First-principles data

formula  space group  measured  theory  result
TlTeF₅  Pbcm  TlTeF5 (Pnma): volume = 17.93 Å³/atom (diffraction)  DFT-r2SCAN  volume 18.9 Å³/atom
Li2IrZn  F-43m  -  DFT-r2SCAN  volume 13.1 Å³/atom
YRhTe  F-43m  -  DFT-HSE06  calculated bandgap 0.96 eV
TlAlO₂  Ima2  -  DFT-r2SCAN  formation energy from the elements -2.33 eV per atom
YPdCu₄  P6̄m2  -  DFT-r2SCAN  volume 15.2 Å³/atom
Rh₃Au/Ru(0001) surface  -  -  VASP (RPBE)  lowest energy of exchange with the subsurface layer 0.50 eV; deviation of OH above the scaling line 0.09 eV; ORR overpotential 1.07 V
ZnTe doped to 10^18.5 cm⁻³ with phosphorus, grown at 830 °C in 10^−1 bar of hydrogen with the anion chemical potential a fraction 0.67 of the way from the anion-poor to the anion-rich limit, and subsequently annealed at 450 °C  -  -  VASP (PBEsol)  log₁₀ of the valence-band hole concentration in cm⁻³ 18.82; log10 of the solubility limit in cm⁻³ 19.77; supersaturation Δμ -0.473 eV
BaPtAl(001) surface  P4/nmm  -  r2SCAN+rVV10  surface energy σ 0.26 J/m2